HSE predicts that Co2 Ge2 Yb1 [I4/mmm] has a calculated band gap of 0.00 eV.

TASK predicts that KNa2ZnH5 [Immm] has a mean electron mass of 0.41 m_e.

r2SCAN+D3(BJ)-ATM predicts that As2 Ca2 Sr1 [P-3m1] (biaxially strained by +1.2% in the (0001) plane) has a lowest optical phonon at the zone centre (negative if imaginary) of 100.2 cm⁻¹, a mean electronic relative permittivity of 6.504, a long-wavelength refractive index (mean over directions) of 2.550 and a birefringence (extraordinary less ordinary index) of 0.087.

GGA-PBEsol predicts that Rh1 Y1 Zn1 [Cmcm] has a density of states within about 0.2 eV of the Fermi level of 0.512 states/eV per atom, a shear modulus (Hill average) of 43.86 GPa, a Young's modulus (Hill average) of 116.6 GPa, a Drude plasma energy (mean over directions) of 4.026 eV, a resistivity times mean free path, ρλ (mean over directions) of 15.63 10⁻¹⁶ Ω m² and a Poisson's ratio (Hill average) of 0.329.

PET-OMAD-S (machine-learned potential) predicts that Al3 Ru6 Ta1 Zr2 [Cmmm] has an energy of formation of -0.66 eV/atom.

HSE gives Ba2 Bi2 O1 Sr2 [I4/mmm] (remark: doubtful: the cell and its end members may not have kept one structure) an energy of mixing from Ba4Bi2O and Sr4Bi2O in the I4/mmm structure of 83.47 meV/atom.

MS-PBEl predicts that Ag1 Cd1 Mg2 Sn4 Sr2 [C222] has a volume of 27.5 Å³/atom.

SevenNet-0 (machine-learned potential) gives Au1 O2 Sc1 [R-3m] an energy of formation of -2.27 eV/atom.

GGA-PBEsol predicts that Au2Pd [I4/mmm] has a calculated band gap of 0.00 eV.

In experiments on H6 Ru1 Sr2 (Fm-3m), the volume is 12.19 Å³/atom (diffraction). GGA-PBEsol gives H6 Ru1 Sr2 [Fm-3m] a volume of 11.8 Å³/atom.

Experiment gives unstrained S2 Sn1 (hexagonal, P-3m1) a band gap of 2.3 eV. PBEsol0 predicts that S2 Sn1 [R-3m] (uniaxial [1-100] strain of +4.5%) has a calculated band gap of 2.50 eV.

Experimentally, unstrained SiS2 (Ibam) has a volume of 24.96 Å³/atom (diffraction). optPBE-vdW gives orthorhombic SiS2 [Ibam] (+3% uniaxial strain along [100]) a volume of 25.7 Å³/atom.

GGA-PBEsol gives Sr2MgZr3N6 [C2/m] (remark: doubtful: the cell and its end members may not have kept one structure) an energy of mixing from SrZrN2 and MgZrN2 in the R-3m structure of 65.71 meV/atom.

HSE predicts that Ge5 Si1 [Imm2] has a calculated band gap of 0.96 eV.

HISS predicts that Ir1 Nb2 Pt5 [I4/mmm] has a volume of 15.2 Å³/atom.

r²SCAN gives Pb6 S1 Se3 Te2 [C2/m] a lowest optical phonon at the zone centre (negative if imaginary) of -50.54 cm⁻¹.

GGA-PBEsol predicts that F1 Na2 O3 Sb1 [I4mm] has an elastic constant C13 of 52.07 GPa, an elastic constant C33 of 119.2 GPa, an elastic constant C44 of 28.23 GPa, a Poisson's ratio (Hill average) of 0.290, a longitudinal speed of sound in a polycrystal of 5.897 km/s and a transverse speed of sound in a polycrystal of 3.207 km/s.

PBEsol+DMFT gives Co1 Mn1 Ni1 Tl1 [F-43m] (in the MnCoNiSn lattice) a largest lasting moment of a d shell in the paramagnet of 3.671 μB and a largest instantaneous moment of a d shell of 3.800 μB.

rev-vdW-DF2 predicts that La1 Lu1 S2 [P4/mmm] has an energy of formation of -2.07 eV/atom.

MS-PBEl predicts that Al3 Au2 Sr1 [P6/mmm] has a volume of 20.1 Å³/atom.

r²SCAN predicts that Mg2Pb2SSe3 [P3m1] has a hole mass (harmonic mean over directions) of 0.593 m_e.

In the lab, unstrained Ba1 Te1 (Fm-3m) shows a volume of 42.62 Å³/atom (diffraction). GGA-PBEsol gives Ba1 Te1 [Pm-3m] (biaxially strained by -1% in the (001) plane) a volume of 35.6 Å³/atom.

When unstrained Si2 V1 (P6422) is measured, the volume is 12.82 Å³/atom (diffraction). AM05 predicts that Si2 V1 [Fddd] (biaxially strained by -1.5% in the (100) plane) has a volume of 12.1 Å³/atom.

r²SCAN predicts that Al1 Cr1 Se3 [Cmc2_1] has a hole mass (harmonic mean over directions) of 0.725 m_e and a largest spin moment on one atom of 3.056 μB.

HSE06+D3(BJ) gives O4 Se1 Te1 [Pmc2_1] a mean electron mass of 0.86 m_e.

HSE gives C3 Mo2 Nb1 W3 [P3m1] a calculated band gap of 0.00 eV.

GGA-PBEsol predicts that RhPt5 [C2/m] has a lowest optical phonon at the zone centre (negative if imaginary) of 87.86 cm⁻¹.

PET-OMat-S+D3(BJ) (machine-learned potential) predicts that Hf1 Pt1 Se6 Sn1 [R3] (biaxially strained by +1.2% in the (0001) plane) has a lowest optical phonon at the zone centre (negative if imaginary) of 36.57 cm⁻¹.

HSE gives As2 Be1 Mg1 P2 Sn2 [P1] a volume of 23.4 Å³/atom.

r2SCAN+D3(BJ) predicts that Br2 F1 H1 Rb4 [P2/m] has a mean electronic relative permittivity of 2.432 and a long-wavelength refractive index (mean over directions) of 1.560.

Stillinger-Weber (force field) gives Hg2SeTe [R3m] a lowest optical phonon at the zone centre (negative if imaginary) of 27.94 cm⁻¹.

In the lab, Ba2 Cd1 O6 W1 (Fm-3m) shows a highest zone-centre phonon of 845 cm⁻¹ (powder, Raman). r²SCAN predicts that Ba2 Cd1 O6 W1 [I4/m] (remark: without LO-TO splitting) has a top optical phonon of 831 cm-1.